When Y3BiMgSe3 in Pm-3m, no. 221 is calculated with r²SCAN+rVV10, the net magnetic moment is 0.00 μB per atom.
We ran r²SCAN+rVV10 on TlAlSe3 in Cc and found that its shear modulus is 16 GPa and its Young's modulus is 40 GPa.
When FeNi8 in C2/m, no. 12 is calculated with DFT (r2SCAN), the volume is 10.7 Å³ per atom.
We ran DFT (r2SCAN) on KIrO2(10-17) surface in R-3m, no. 166 and found that its surface energy is 1.00 J/m².
When RbBaSnNbO6 in P63mc, no. 186 is calculated with DFT (r2SCAN), the lattice thermal conductivity along a at 300 K by the Boltzmann equation in r2SCAN is 1.69 W/(m K), the lattice thermal conductivity along b at 300 K by the Boltzmann equation in r2SCAN is 1.69 W/(m K), the lattice thermal conductivity along c at 300 K by the Boltzmann equation in r2SCAN is 1.96 W/(m K), the free path beyond which half of the heat is carried at 300 K by the Boltzmann equation in r2SCAN is 4.5 nm, the mean lattice thermal conductivity with one isotope of each element at 300 K by the Boltzmann equation in r2SCAN is 1.79 W/(m K) and the share of the heat-carrying phonons' scattering that is by four-phonon collisions at 300 K by the Boltzmann equation in r2SCAN is 17.0 %.
When NiAs-type IrSb(21-30) surface is calculated with DFT (PBEsol), the work function is 4.86 eV.
We ran linear response in r²SCAN on La2SiO in P4/nmm (spin-orbit: if heavy) and found that its electron-phonon coupling λ is 0.35.
We ran DFT (r2SCAN) on CuP2 (copper diphosphide) in P21/c, no. 14 and found that its formation energy is -0.17 eV per atom. Experimentally, it has a formation enthalpy of -29 kcal/mol (298 K).
When Be2PN3 in Cmc21 (temperature: 300) is calculated with Boltzmann equation in r²SCAN, the mean lattice thermal conductivity in r2SCAN at 300 K is 115.1 W/(m K), the lattice thermal conductivity in its worst direction at 300 K by the Boltzmann equation in r2SCAN is 97.76 W/(m K), the ratio of the best direction's lattice thermal conductivity to the worst's at 300 K by the Boltzmann equation in r2SCAN is 1.40, the mean width of the phonons, as a share of their frequency, at 300 K by the Boltzmann equation in r2SCAN is 0.20 % and the share of the lattice thermal conductivity that is tunnelling between modes at 300 K by the Boltzmann equation in r2SCAN is 0.18 %.
When Y4BS3 in Pm-3m, no. 221 is calculated with DFT (PBEsol), the calculated band gap is 0.00 eV.
We ran DFT (r2SCAN) on AgZnScTe3 in R3m, no. 160 and found that its volume is 29.1 Å³ per atom.
We ran DFT (r2SCAN) on Nb4CN2 in I4/mmm and found that its volume is 12.2 Å³ per atom.
We ran DFT (PBEsol) on Ti4VB2S2 in Cmce, no. 64 and found that its bulk modulus is 181 GPa.
When CuPdTe in Pnma, no. 62 is calculated with r²SCAN, from the Fermi surface, the mean plasma frequency is 3.86 eV.
We ran r²SCAN, harmonic on BaNb2O6 in R3m and found that its lowest optical phonon at Γ (negative if imaginary) by r2SCAN is 139 cm⁻¹, its highest phonon at Γ without the LO shift by r2SCAN is 902 cm⁻¹, its lowest phonon among the waves that double the cell (negative if imaginary) by r2SCAN is 83 cm⁻¹, its most imaginary phonon (negative, or 0 if there is none) by r2SCAN is 0 cm⁻¹, its top of the phonon spectrum by r2SCAN is 902 cm⁻¹ and its mean phonon frequency by r2SCAN is 340 cm⁻¹.
We ran DFT (r2SCAN) on the (001) surface of Ni3Si2 in P21/m (no spin) and found that its work function is 4.92 eV.
We ran G0W0@r²SCAN on SiO(SeO3) in Pnma, no. 62 (gap: G0W0) and found that its calculated least direct gap by G0W0, before the exciton is 7.36 eV.
When LuVWO6 in Pna21, no. 33 is calculated with r²SCAN+U, the volume is 11.3 Å³ per atom.
We ran G0W0@r²SCAN (with r²SCAN's spin-orbit coupling added) on SrS2O6 (strontium dithionate) in R-3m, no. 166 and found that its calculated least direct gap by G0W0 with spin-orbit coupling is 8.16 eV and its calculated excess of the least direct gap over the band gap by G0W0 with spin-orbit coupling is 0.04 eV.
When TaWB2 in Imma (spin-orbit: if heavy) is calculated with Eliashberg theory (on r²SCAN's linear response, with PBEsol's spin-orbit correction), the coherence length without defects in r2SCAN, with any correction for spin-orbit coupling is 144 nm, the spread of the superconducting gap over the Fermi surface in r2SCAN, with any correction for spin-orbit coupling is 41 % and the product of λ and the phonons' mean square energy in r2SCAN, with any correction for spin-orbit coupling is 848 meV².
When Y2BiThO4 in P4/mmm, no. 123 is calculated with DFT (r2SCAN), the shear modulus is 45 GPa and the Young's modulus is 116 GPa.
When CaZn7O8 in P3m1, no. 156 is calculated with DFT (r2SCAN), the lattice thermal conductivity along a at 300 K by the Boltzmann equation in r2SCAN is 12.71 W/(m K), the lattice thermal conductivity along b at 300 K by the Boltzmann equation in r2SCAN is 12.71 W/(m K), the lattice thermal conductivity along c at 300 K by the Boltzmann equation in r2SCAN is 13.91 W/(m K), the free path beyond which half of the heat is carried at 300 K by the Boltzmann equation in r2SCAN is 41.4 nm, the mean lattice thermal conductivity with one isotope of each element at 300 K by the Boltzmann equation in r2SCAN is 13.76 W/(m K) and the share of the heat-carrying phonons' scattering that is by four-phonon collisions at 300 K by the Boltzmann equation in r2SCAN is 8.1 %.
When NaBa4Sc2B8O18Cl3 in P42nm, no. 102 is calculated with DFT (r2SCAN) (remark: without LO-TO splitting), the highest zone-center phonon frequency is 1432 cm⁻¹.
When zircon-type tantalum borate (temperature: 300, grain: 20) is calculated with Boltzmann equation in the hybrid HSE06, the mean lattice thermal conductivity at 300 K by the Boltzmann equation in HSE06 is 48.44 W/(m K), the lattice thermal conductivity in its worst direction at 300 K by the Boltzmann equation in HSE06 is 44.71 W/(m K), the ratio of the best direction's lattice thermal conductivity to the worst's at 300 K by the Boltzmann equation in HSE06 is 1.25, the mean width of the phonons, as a share of their frequency, at 300 K by the Boltzmann equation in HSE06 is 0.62 %, the share of the lattice thermal conductivity that is tunnelling between modes at 300 K by the Boltzmann equation in HSE06 is 0.94 % and the mean lattice thermal conductivity in HSE06 at 300 K in grains of 20 nm is 9.3 W/(m K).
We ran DFT (r2SCAN) on KTaO3 in Pm-3m and found that its net magnetic moment is 0.00 μB per atom.
When Ni4TaNb3Sb4O24 in P2, no. 3 is calculated with r²SCAN+U, the volume is 11.3 Å³ per atom.
When BaBe2S3 in Cmcm, no. 63 is calculated with DFT (r2SCAN), the shear modulus is 24 GPa and the Young's modulus is 62 GPa.
We ran DFT (r2SCAN) on Zr6N5 in R-3m and found that its net magnetic moment is 0.00 μB per atom.
When TiWB2 in Amm2, no. 38 is calculated with Meep, on r²SCAN, the contrast of the mask's dense lines is 94.9 % and the mask's difference in best focus between two pitches is 6.0 nm.
We ran hybrid DFT (HSE06) on BeSiP2 in I-42d, no. 122 and found that its calculated least direct gap is 1.87 eV.
We ran first-order quasi-harmonic phonons in HSE06 (with r²SCAN's k-mesh correction) on HfSiO4 in I41/amd and found that its volume at 300 K with vibrations by HSE06 is 10.86 Å³ per atom and its share of the positive part of the expansion at 300 K that modes with a negative Grüneisen parameter cancel, by HSE06 is 14 %. Measurements on HfSiO4 (I41/amd) find a volume of 10.73 Å³/atom (diffraction).
We ran isotropic Eliashberg theory in r²SCAN on LiMg2Nb3B12 in P6/mmm, no. 191 (spin-orbit: if heavy) and found that its superconducting temperature by isotropic Eliashberg theory in r2SCAN, with any correction for spin-orbit coupling is 0.3 K.